DFT results

According to DFT (PBEsol), AgGaI4 (I-4) (remark: without LO-TO splitting) has a top optical phonon of 213 cm⁻¹.
According to DFT (PBEsol), CaGaAlTe₄ (P4/nbm) has a theoretical band gap of 0.62 eV.
At the r²SCAN+D3(BJ) level, 3R-MoSe₂ (-1% uniaxial strain along [11-20]) (remark: without LO-TO splitting) shows a top optical phonon of 355 cm⁻¹. In experiments on MoSe2 (monolayer, P63/mmc), the highest zone-centre phonon is 355.1 cm⁻¹ (monolayer, 4 K, near-resonant Raman).
According to DFT (PBEsol), NbW2RuN4 (P3m1) has an energy of formation of -0.42 eV per atom.
At the DFT (PBEsol) level, In₂P₂S₂Te₅Se (P1) (+0.5% uniaxial strain along [010]) shows an energy relative to the unstrained cell of 0.053 meV/atom and a uniaxial stress, positive in tension of 0.105 GPa.
At the DD-RSH-CAM level, InGaZnO₄ (R3m) shows a theoretical band gap of 4.29 eV. In the lab, InGaZnO4 (R-3m) shows a band gap of 3.5 eV (single crystal).
At the MACE-MPA-0 (machine-learned potential) level, CsLiTe (P4/nmm) shows a shear modulus (Hill average) of 10.85 GPa, a Young's modulus (Hill average) of 26.61 GPa, an elastic constant C11 of 35.45 GPa, an elastic constant C12 of 10.83 GPa, an elastic constant C13 of 7.68 GPa and an elastic constant C33 of 25.09 GPa.
According to DFT-LDA, Hf₂MnPd (Fm3̄m) has an energy of formation of -0.42 eV per atom.
At the HSE06 hybrid DFT level, L12 FePd₃ (Pm3̄m) (at 2.5 GPa) shows a volume of 14.3 Å³ per atom.
According to HSE06 hybrid DFT, RbTlSe (R3m) (remark: without LO-TO splitting) has a top optical phonon of 125 cm⁻¹.
According to DD-r²SCANH, zinc-blende BAs (+2% biaxial strain in the (110) plane, other dimensions held) has a theoretical band gap of 1.76 eV. Experimentally, unstrained BAs (cubic (zinc blende), F-43m) has a band gap of 1.82 eV (single crystal, 300 K, UV-visible absorption).
According to SevenNet-0 (machine-learned potential), MoSi2-type Au₂Al has an energy of formation of -0.32 eV per atom. Measurements on Au2Al (phase not stated) find a formation enthalpy of -25 kcal/mol (298 K).
At the vdW-DF-cx level, NiAgSn₈ (C222) shows a density of states within about 0.2 eV of the Fermi level of 0.412 states/eV per atom.
According to r2SCAN meta-GGA, Z phase (TaCrN) has a volume of 11.0 Å³ per atom.
According to HISS, Pt₂Ag (I4/mmm) has a theoretical band gap of 0.00 eV.
At the AM05 level, ZrTaRu (I4mm) shows a density of states within about 0.2 eV of the Fermi level of 0.417 states/eV per atom, a mean Fermi velocity of 5.418 10⁵ m/s, a Drude plasma energy (mean over directions) of 4.487 eV, a Drude plasma energy (in the basal plane) of 4.920 eV, a Drude plasma energy (along c) of 3.462 eV and a resistivity times mean free path, ρλ (mean over directions) of 14.94 10⁻¹⁶ Ω m².
At the PET-MAD-S 1.6 (machine-learned potential) level, rock-salt ZnO (+1.5% uniaxial strain along [001]) shows an energy relative to the unstrained cell of 0.981 meV/atom and a uniaxial stress, positive in tension of 2.071 GPa.
According to SevenNet-0 (machine-learned potential), Mn₄Fe₂Si₅Ge (Imm2) has a bulk modulus of 187 GPa.
At the N12-SX level, Na₂ZnSnS₄ (I4̄2m) shows a theoretical band gap of 2.67 eV. When Na2ZnSnS4 (tetragonal, I-4) is measured, the band gap is 3.1 eV.
According to r2SCAN meta-GGA, TiO₂ (Pna2₁) (-1% uniaxial strain along [010]) has an energy relative to the unstrained cell of 0.274 meV/atom and a uniaxial stress, positive in tension of -0.358 GPa.
According to r2SCAN meta-GGA, TiNbZn₆ (P4/mmm) has an energy of formation of -0.21 eV per atom.
At the WC level, NiAs-type PtSn (P6₃/mmc) shows a density of states within about 0.2 eV of the Fermi level of 0.378 states/eV per atom and a mean Fermi velocity of 9.607 10⁵ m/s.
According to DFT (PBEsol), antiperovskite SnY₃C has a resistivity at 300 K of 28.1 μΩ cm.
According to DFT (PBEsol), Mg₂Zn₂STe₃ (Pmm2) (remark: doubtful) has a static permittivity of 9.9.
At the GFN1-xTB (tight binding) level, In₄PAs₂Sb (R3m) shows a volume of 29.2 Å³ per atom.
According to r2SCAN meta-GGA, CdZn₃Se₃Te (R3m) has a mean electron mass of 0.12 electron masses.
At the DFT (PBEsol) level, Ba3Mg2As4 (C2/m) (at 6 GPa) (remark: without LO-TO splitting) shows a top optical phonon of 303 cm⁻¹.
At the DFT (PBEsol) level, Sc₂InAlN₄ (R3̄m) shows an elastic constant C13 of 102.9 GPa, an elastic constant C33 of 422.8 GPa, an elastic constant C44 of 107.1 GPa, a Poisson's ratio (Hill average) of 0.257, a longitudinal speed of sound in a polycrystal of 8.282 km/s and a transverse speed of sound in a polycrystal of 4.738 km/s.
According to AM05, ZnIr2Ga (Fm-3m) (on the lattice of ZnCo2Ga) (remark: without LO-TO splitting) has a top optical phonon of 313 cm⁻¹.
According to PET-OMat-S (machine-learned potential), ordered Zr₀.₅Ti₀.₅As (P6̄m2) has an elastic constant C44 of 106.7 GPa, a Poisson's ratio (Hill average) of 0.265, a longitudinal speed of sound in a polycrystal of 5.701 km/s, a transverse speed of sound in a polycrystal of 3.222 km/s and an elastic Debye temperature of 399.7 K.
At the DFT (PBEsol) level, Y₂Pt₃AuAl₂ (P3m1) (remark: without LO-TO splitting) shows a top optical phonon of 300 cm⁻¹.
At the MACE-MPA-0 (machine-learned potential) level, NbMoCu₆ (P4/mmm) shows a shear modulus (Hill average) of 41.02 GPa, a Young's modulus (Hill average) of 114.4 GPa, an elastic constant C11 of 285.6 GPa, an elastic constant C12 of 80.80 GPa, an elastic constant C13 of 170.8 GPa and an elastic constant C33 of 213.5 GPa.